First-principles data

KAlHf2O6 (Fm-3m, cubic) / MACE-MPA-0 (machine-learned potential) / lowest optical phonon at the zone centre (negative if imaginary): -257.1 cm⁻¹
GaAl2P2As (Imm2, orthorhombic) / MACE-MPA-0 (machine-learned potential) / lowest optical phonon at the zone centre (negative if imaginary): 104.8 cm⁻¹
hexagonal LaCl3, -1.6% biaxial strain in the (0001) plane / GGA-PBEsol / lowest optical phonon at the zone centre (negative if imaginary): 83.35 cm⁻¹ / mean electronic relative permittivity: 3.986 / long-wavelength refractive index (mean over directions): 1.996 / birefringence (extraordinary less ordinary index): 0.085; vs measured: unstrained LaCl3 (P63/m): refractive index = 1.9 (at 335 nm, at emission peak wavelength); unstrained LaCl3 (hexagonal, P63/m): electronic permittivity = 3.71 (single crystal, in the basal plane, IR reststrahlen reflection fit)
wurtzite CdSe (P6_3mc, hexagonal), -1% uniaxial strain along [0001] / PET-OMat-S+D3(BJ) (machine-learned potential) / lowest optical phonon at the zone centre (negative if imaginary): 30.66 cm⁻¹
Ta2Mo2Se7Te (P3m1, trigonal) / PBE+D3(BJ) / lowest optical phonon at the zone centre (negative if imaginary): 15.40 cm⁻¹
LaGdO3 (P3m1, trigonal) / MACE-MPA-0 (machine-learned potential) / lowest optical phonon at the zone centre (negative if imaginary): 90.14 cm⁻¹
PbZnTe2 (P-4m2) / PBE+D3(BJ) / lowest optical phonon at the zone centre (negative if imaginary): 24.96 cm⁻¹
GeSi5 (Pmma, orthorhombic), at 1.5 GPa / SevenNet-0 (machine-learned potential) / lowest optical phonon at the zone centre (negative if imaginary): 84.44 cm⁻¹
LaRu3Sn2 (P6/mmm, hexagonal) / PET-OMat-S (machine-learned potential) / lowest optical phonon at the zone centre (negative if imaginary): -93.31 cm⁻¹
wurtzite CuCl, +1% biaxial strain in the (0001) plane / revPBE / lowest optical phonon at the zone centre (negative if imaginary): 41.20 cm⁻¹
GdPtSb (F-43m, cubic) / CHGNet 0.3.0 (machine-learned potential) / lowest optical phonon at the zone centre (negative if imaginary): 84.92 cm⁻¹
Hf3ZrNb2N6 (P3m1) / PET-MAD-S 1.6 (machine-learned potential) / lowest optical phonon at the zone centre (negative if imaginary): 70.45 cm⁻¹
CdZn5Se3Te3 (P3m1, trigonal) / Stillinger-Weber (force field) / lowest optical phonon at the zone centre (negative if imaginary): 30.63 cm⁻¹
zinc-blende GaP (F-43m), +2.4% biaxial strain in the (001) plane, other dimensions held / MACE-MPA-0 (machine-learned potential) / lowest optical phonon at the zone centre (negative if imaginary): 310.1 cm⁻¹
hexagonal La2O2S / GGA-PBE / lowest optical phonon at the zone centre (negative if imaginary): 100.0 cm⁻¹ / mean electronic relative permittivity: 5.234 / long-wavelength refractive index (mean over directions): 2.288 / birefringence (extraordinary less ordinary index): 0.015; vs measured: electronic permittivity = 4.67, refractive index = 2.21
InGa2Al3N6 (P3m1, trigonal) / r²SCAN / lowest optical phonon at the zone centre (negative if imaginary): 69.99 cm⁻¹ / mean electronic relative permittivity: 5.067 / long-wavelength refractive index (mean over directions): 2.251